{"compound": "trigonal Ba2Zn2O2SeTe", "space_group": "P3m1", "method": "r2SCAN", "ΔH_f [eV atom⁻¹]": -1.90}
{"compound": "tetragonal LaCu2BiO2S2", "space_group": "P4mm", "method": "HSE06", "computed E_gap [eV]": 1.44}
{"compound": "hexagonal Ti6CN5", "space_group": "P-6m2", "method": "PBEsol", "lowest optical phonon frequency at Γ (imaginary shown as negative) [cm^-1]": 53.57}
{"compound": "tetragonal Cd2SeTe", "space_group": "P-4m2", "method": "r2SCAN", "remark": "doubtful", "static ε_r": 10.6}
{"compound": "SrAl2TiO6", "space_group": "R-3", "method": "r2SCAN", "remark": "doubtful", "electron effective mass [m0]": 2.67}
{"compound": "trigonal AlPbO3", "space_group": "P-31m", "system": "-0.5% uniaxial deformation along [11-20]", "method": "PBEsol", "cell volume per atom [A^3/atom]": 14.9}
{"compound": "Ga5P3Sb2", "space_group": "R3m", "method": "PBEsol0", "cell volume per atom [A^3/atom]": 22.9}
{"compound": "orthorhombic Y2Sc2InN5", "space_group": "Immm", "method": "PBEsol", "remark": "without LO-TO splitting", "ω_max(Γ) [cm^-1]": 601}
{"compound": "monoclinic Cd2Sn2As2BiSb", "space_group": "C2", "system": "under 2 GPa", "method": "r2SCAN", "remark": "doubtful: the gap is so narrow that the bands may be crossed or inverted", "computed smallest valence-to-conduction band gap at the same k-point [eV]": 0.072}
{"compound": "trigonal RhAg", "space_group": "P-3m1", "system": "lattice parameters set to RhPd values", "method": "r2SCAN", "product of resistivity and electron mean free path in the ab plane [10⁻¹⁶ Ω m²]": 6.936, "ρ_0 × λ (∥ c) [10⁻¹⁶ Ω m²]": 11.34}
{"compound": "tetragonal LaCoP", "space_group": "I4_1md", "system": "under biaxial strain of +1.6% in the (001) plane", "method": "WC", "average DOS within approximately ±0.2 eV of the Fermi level [states/eV per atom]": 1.073}
{"compound": "monoclinic BiNbO4", "space_group": "C2/c", "system": "under biaxial strain of -1% in the (001) plane", "method": "LC-ωPBE", "remark": "without LO-TO splitting", "ω_max(Γ) [cm^-1]": 799, "measured": "unstrained BiNbO4 (Pnna): highest zone-centre phonon 894 cm⁻¹ (powder, Raman scattering at room temperature)"}
{"compound": "In3Ga3S3TeSe2", "space_group": "P31m", "method": "PBEsol+D3(BJ)", "remark": "doubtful: the gap is so narrow that the bands may be inverted", "orientationally averaged effective hole mass (harmonic average) [m0]": 0.188}
{"compound": "orthorhombic Al5P3O3", "space_group": "Pmm2", "method": "SevenNet-0 (machine-learned potential)", "lowest optical phonon frequency at Γ (imaginary shown as negative) [cm^-1]": 86.97}
{"compound": "rhombohedral Sc2InAl2N5", "space_group": "R-3m", "system": "under biaxial strain of -1.2% in the (0001) plane", "method": "r2SCAN", "strain perpendicular to the (0001) plane [%]": 0.441}
{"compound": "orthorhombic CdHg2ZnTeS3", "space_group": "Amm2", "system": "+4.5% shear deformation between [010] and [001]", "method": "r2SCAN", "computed E_gap [eV]": 0.37}
{"compound": "rhombohedral Ag3AuSe2", "space_group": "R32", "system": "+2% uniaxial deformation along [11-20]", "method": "PET-MAD-S 1.6 (machine-learned potential)", "cell volume per atom [A^3/atom]": 22.5, "measured": "unstrained Ag3AuSe2 (I4132): volume 20.62 Å³/atom (diffraction)"}
{"compound": "trigonal MgAs2O6", "space_group": "P-31m", "method": "AM05", "electron effective mass [m0]": 0.37}
{"compound": "tetragonal Y2IrAgC", "space_group": "P4/mmm", "method": "PBEsol", "elastic stiffness constant C33 [GPa]": 452.6, "elastic stiffness constant C44 [GPa]": 42.59, "intraband plasma frequency ω_p (isotropic average) [eV]": 4.019, "free-carrier plasma energy in the ab plane [eV]": 3.891, "intraband plasma frequency ω_p (E ∥ c) [eV]": 4.263, "bulk resistivity × MFP, directional mean [10⁻¹⁶ Ω m²]": 19.21}
{"compound": "tetragonal Sc4SbS4", "space_group": "I4/m", "system": "lattice parameters set to Sc4AsS4 values", "method": "PBEsol", "remark": "doubtful: the average over energy may be far from the value at the Fermi level itself, and can even change the other way", "average DOS within approximately ±0.2 eV of the Fermi level [states/eV per atom]": 0.287}
{"compound": "monoclinic BiAlPAs", "space_group": "Cc", "method": "HSE06", "orientationally averaged effective hole mass (harmonic average) [m0]": 0.345, "isotropic shear modulus μ (Hill approximation) [GPa]": 23.70, "Young's modulus (Voigt–Reuss–Hill average) [GPa]": 61.31, "Poisson's ratio (Hill)": 0.294, "polycrystalline longitudinal sound velocity [km s⁻¹]": 3.790, "polycrystalline shear wave velocity [km s⁻¹]": 2.049}
{"compound": "rhombohedral Ga3AlBP5", "space_group": "R3m", "system": "-2.25% [11-20] uniaxial strain, lateral dimensions fixed", "method": "r2SCAN", "strain energy [meV/atom]": 5.339, "uniaxial stress (tension positive) [GPa]": -4.173}
{"compound": "cubic NaLaRuH6", "space_group": "F-43m", "method": "PBEsol", "lowest optical phonon frequency at Γ (imaginary shown as negative) [cm^-1]": 157.8, "mean clamped-ion dielectric constant": 5.547, "direction-averaged n(0)": 2.355, "birefringence (n_e − n_o)": 0.000}
{"compound": "Rh6CuNiAl4", "space_group": "I4/mmm", "system": "-1.5% biaxial strain in the (100) plane", "method": "HSE06", "average DOS within approximately ±0.4 eV of the Fermi level [states/eV per atom]": 0.276, "spin polarisation near the Fermi level [%]": -6.85, "maximum local spin moment [μ_B]": 1.374, "strain energy [meV/atom]": 7.438, "average in-plane normal stress (+ tensile, − compressive) [GPa]": -6.404}